{"compound": "Na5VO4(SO4)", "space_group": "Pmn21, No. 31", "method": "DD-r2SCANH", "calculated band-gap energy [eV]": 8.66}
{"compound": "RhF7", "space_group": "Fmm2", "method": "r2SCAN", "calculated band-gap energy [eV]": 0.38}
{"compound": "NaSi2N3", "space_group": "Cmc21", "method": "DD-RSH-CAM", "calculated band-gap energy [eV]": 6.78}
{"compound": "In3GaP4", "space_group": "I-42m, No. 121", "method": "DD-r2SCANH with spin-orbit coupling", "calculated band-gap energy [eV]": 1.71, "expt.": "In0.75Ga0.25P (P63mc): band gap = 1.6 eV (nanostructure, 10 K, photoluminescence assigned to band-to-band emission)"}